DFT results

formula; symmetry; system; experiment; method; remark; result
Ga3TeSe2; -; sheet; -; GGA-PBE; -; ionization potential 5.58 eV
γ-AlLiO2; -; (001) slab, film thickness 6.3 Å; -; SevenNet-0 (machine-learned potential); -; surface energy 1.53 J/m²
Fe2Ni; P-3m1; -; -; PET-OMat-S (machine-learned potential); -; volume 11.4 Å³ per atom
phenacite-type Ge3N4; -; (0001) slab, film thickness 7.8 Å; -; HSE06@PBE; -; ionization potential 6.79 eV
InTi; P4/mmm; -; -; GGA-PBEsol; -; "lattice constant a 2.962 Å; lattice constant c 4.191 Å; density 7.347 g/cm³; mean distance to the nearest neighbour 2.962 Å; shortest distance between two atoms 2.962 Å"
F6FeLi3; P-31m; neutral vacant Li site (Va_Li) (site 1 of 2), 30-atom simulation cell, with respect to the elemental phases; -; vdW-DF-C09; -; defect formation energy 5.38 eV
alpha-MoSi2; I4/mmm; -; -; GGA-PBE; -; density of states within about 0.4 eV of the Fermi level 0.117 states/eV per atom
Cl11Cs4GeISn; Cm; -; -; GGA-PBEsol; -; energy of formation -1.51 eV per atom
C3N2Nb4; C2/m; -; -; GGA-PBE; -; "mean distance from N to its 4 nearest neighbours 2.133 Å; mean distance from C to its 4 nearest neighbours 2.178 Å"
β-NNb2; -; -; formation enthalpy -255.6 kJ/mol, or -0.8832 eV/atom (298.15 K, combustion bomb calorimetry); RPBE; doubtful: it includes the strain energy of another functional's geometry; energy of formation -0.83 eV per atom
BCrO3; R-3c; -; -; r²SCAN; -; largest spin moment on one atom 2.475 μB
Ni6Sn2BiSb; Pmm2; -; -; GGA-PBEsol; -; "density 9.861 g/cm³; mean distance to the nearest neighbour 2.481 Å; lattice constant a 4.184 Å; lattice constant b 5.123 Å; lattice constant c 7.229 Å; mean distance from Sn to its 8 nearest neighbours 2.684 Å"